Computed values

According to PBEsol, AgCuPS4 (No. 82) has a compression modulus of 43 GPa.
According to LDA, AgCuAl2S4 (No. 121) has a heat of formation of -0.86 eV/atom.
According to r2SCAN, CdRh2Zn (No. 225) has a ρ of 10.72 g/cc, an average nearest-neighbor distance ⟨dNN⟩ of 2.683 Å, a unit-cell parameter a of 6.195 Å and a mean distance between the zinc site and the 8 closest atoms of 2.683 Å.
According to PBEsol, Rh3PtGa2 (No. 10) ((001) in-plane biaxial strain of +3%) has a density of states within about 0.2 eV of the Fermi energy of 0.731 states/eV per atom, an E_strained − E_unstrained of 26.70 meV atom⁻¹ and a mean in-plane normal stress in the tension-positive convention of 9.541 GPa.
According to r2SCAN-L, MnFeAl2 (No. 123) (remark: doubtful: it includes the strain energy of another functional's geometry) has a heat of formation of -0.35 eV/atom.
According to PBEsol+DMFT, ZrRuAu2 (No. 123) has a computed Eg of 0.00 eV.
At the LDA level, As2Se3 (P-3m1) shows a heat of formation of -0.12 eV/atom. When As2Se3 (phase not stated) is measured, the formation enthalpy is -102.6 kJ/mol, or -0.2127 eV/atom.
According to MACE-MPA-0+D3(BJ) (machine-learned potential), wolframite-type nickel molybdate (remark: not the ground state; without LO-TO splitting) has a highest phonon wavenumber at q = 0 (without LO–TO splitting) of 815 1/cm. When it is measured, the highest zone-centre phonon is 852 cm⁻¹ (polycrystal, 295 K, Raman spectroscopy).
At the PBEsol level, Hf2NbAg (No. 123) shows an intrinsic resistivity at 300 K of 29.0 μΩ·cm.
According to HSE06, MgRhPdZn (F-43m) (remark: without LO-TO splitting) has a highest phonon wavenumber at q = 0 (without LO–TO splitting) of 297 1/cm.
At the r2SCAN level, Cd3Hg2Se5 (No. 160) ((10-10) in-plane biaxial strain of -1%) shows a V/N of 28.9 Å3/atom.
At the PET-MAD-S 1.6 (machine-learned potential) level, Ti3IrCuIn3 (No. 174) shows a lowest Γ-point phonon frequency excluding acoustic modes (imaginary reported as negative) of 80.41 1/cm.